First-principles data

vdW-DF run on VWO5 (Cc) finished: average volume per atom = 12 Å3/atom
PBE run on Mo2Cr2CN3 (P3m1), +1.5% biaxial strain in the (10-10) plane, other dimensions held (remark: doubtful) finished: mean NN distance = 2.099 Å, shortest C nearest-neighbour distance = 2.062 Å, longest C–neighbour distance in the first coordination sphere = 2.194 Å
PBE run on ordered W0.5Mo0.5Co3 (P-6m2, no. 187), +3% uniaxial strain along [11-20] finished: unit-cell parameter a = 5.105 Å, lattice parameter c = 4.062 Å, crystal density = 11.26 g/cc, mean NN distance = 2.497 Å, shortest Co nearest-neighbour distance = 2.479 Å, longest Co–neighbour distance in the first coordination sphere = 2.720 Å
GFN1-xTB (tight binding) run on Ga3P2As (Cc) finished: average volume per atom = 23 Å3/atom
GW (G₀W₀@PBE) run on AlVC2 (R3m, no. 160) finished: computed band gap = 1.5 eV
HSE06 run on Sc4GeO8 (C2/m), on the lattice of Ga4GeO8 finished: computed band gap = 5.4 eV
r²SCAN run on GdScO3 (gadolinium scandate) (Pnma, no. 62), +1.6% uniaxial strain along [010] finished: average electron effective mass = 2.26 m₀
r²SCAN run on TiGe2 (titanium digermanide) (P6/mmm, no. 191) finished: average volume per atom = 16 Å3/atom [experimental value: TiGe2 (Fddd): volume 15.97 Å³/atom (diffraction)]
SevenNet-l3i5 (machine-learned potential) run on GeSi5C6 (P3m1), -4.5% biaxial strain in the (0001) plane, other dimensions held finished: strain-induced change in total energy = 80.58 meV/atom, ⟨σ∥⟩ (tension positive) = -29.11 GPa
PBEsol run on γ-silicon nitride (Fd-3m, no. 227), -2.4% biaxial strain in the (001) plane finished: average volume per atom = 8 Å3/atom [experimental value: unstrained Si3N4 (P63/m): volume 10.42 Å³/atom (diffraction)]
PBEsol run on Ti2AlCu (P4mm, no. 99) finished: electronic density of states near the Fermi level (within about 0.2 eV) = 0.783 states/eV per atom, average Fermi velocity = 2.542 10⁵ m/s, ħω_p (directional average) = 3.543 eV, in-plane Drude plasma frequency = 3.779 eV, unscreened plasma frequency along c = 3.018 eV, orientation-averaged ρλ product = 11.80 10⁻¹⁶ Ω m²
r²SCAN+SOC run on NbMoS4 (P-6m2, no. 187), +3% biaxial strain in the (0001) plane finished: electronic density of states near the Fermi level (within about 0.2 eV) = 0.460 states/eV per atom
revPBE run on bcc tungsten finished: average volume per atom = 16 Å3/atom [experimental value: volume 15.85 Å³/atom (298 K, diffraction)]
r²SCAN run on B3NPAs (Cm), at 10 GPa finished: average volume per atom = 10 Å3/atom
PET-OMAD-S (machine-learned potential) run on Cs2Au2Br3Cl3 (Fmm2), -3.6% biaxial strain in the (100) plane (remark: doubtful: this method may have relaxed the cell to another structure than the given one) finished: average volume per atom = 30 Å3/atom
PBEsol run on ZrTi3Si3Ge (Pm, no. 6), +3.6% biaxial strain in the (001) plane, other dimensions held finished: electronic density of states near the Fermi level (within about 0.2 eV) = 0.411 states/eV per atom, strain-induced change in total energy = 40.96 meV/atom, ⟨σ∥⟩ (tension positive) = 10.95 GPa
PBEsol run on Au4CoIn2Sn (Pmm2), on the lattice of Au4AgIn2Sn finished: mean NN distance = 2.760 Å, average nearest-neighbor distance at the 7-coordinate Co site = 2.801 Å
HSE06@PBE run on Cs2PtCl3I3 (R3m, no. 160) finished: computed band gap = 2.0 eV
PBEsol run on ordered HgTe0.5S0.5 (R-3m, no. 166) finished: electronic density of states near the Fermi level (within about 0.2 eV) = 0.527 states/eV per atom, average Fermi velocity = 6.064 10⁵ m/s
r²SCAN+rVV10 run on ScInSiS (P3m1) finished: minimum optical phonon frequency ω_min at the Γ point (imaginary modes negative) = 72.02 cm⁻¹
WC run on full-Heusler Co2MnSi finished: magnetic moment per atom = 1.2 μB per atom [experimental value: saturation moment per atom 1.225 μB]
PBE+D3(BJ) run on Hf2Sn2Se3S5 (Cm, no. 8), +1.5% shear strain between [010] and [100] finished: strain-induced change in total energy = 0.529 meV/atom, shear component of the stress tensor = 0.493 GPa
PBEsol run on CaPt2 (Fd-3m, no. 227), on the lattice of CaAl2 finished: electronic density of states near the Fermi level (within about 0.2 eV) = 0.730 states/eV per atom, G_VRH = 38.26 GPa, Young's modulus (Voigt–Reuss–Hill average) = 97.69 GPa, elastic stiffness constant C11 = 113.9 GPa, elastic stiffness constant C12 = 52.45 GPa, elastic stiffness constant C44 = 44.27 GPa
HSE06 run on Sc2GeSiO7 (Cm, no. 8), +0.8% biaxial strain in the (001) plane finished: computed band gap = 6.5 eV